Simulation summary

[PBE+D3(BJ)] alpha-MgCl2: average volume per atom = 22.0 Å³ per atom [measured: volume 21.88 Å³/atom (diffraction)]
[r²SCAN+D4] LaAlO3 [Imma], +2.4% biaxial strain in the (001) plane: average electron effective mass = 0.64 m_0
[PBEsol] 3C-SiC, under biaxial strain of +1% in the (111) plane: unit cell dimension a = 4.382 angstrom, density = 3.165 g/cm³, nearest-neighbor distance averaged over all atoms = 1.888 angstrom, distance from carbon to the closest atom in its first coordination shell = 1.888 angstrom, largest C–ligand distance in the first coordination shell = 1.901 angstrom, εzz (z normal to the (111) plane) = -0.213 % [measured: unstrained SiC (3C, F-43m): a = 4.36 Å (298 K); unstrained SiC (β, F-43m): density 3.16 g/cm³]
[PBEsol] CaMgF4 [Cmmm], +1.2% axial strain in the [100] direction: average volume per atom = 13.3 Å³ per atom
[PBEsol] InPb2ReO6 [Fm-3m] (remark: doubtful): max. atomic spin moment ms = 1.433 Bohr magnetons
[rev-vdW-DF2] h-BN [P6_3/mmc], under biaxial strain of -2% in the (0001) plane: computed direct band gap = 3.688 eV [measured: BN (hexagonal (h-BN), P63/mmc): smallest direct gap 6.45 eV (film, doped, 300 K, photocurrent excitation spectroscopy)]
[PBE] CoNi3Si8 [C2/m], +1% axial strain in the [010] direction: density of states within about 0.4 eV of the Fermi energy = 0.195 states/eV per atom
[PET-MAD-S 1.6+D3(BJ) (machine-learned potential)] ZrSnS4 [P2/m]: lowest optical phonon frequency at Γ (imaginary shown as negative) = 61.37 cm^-1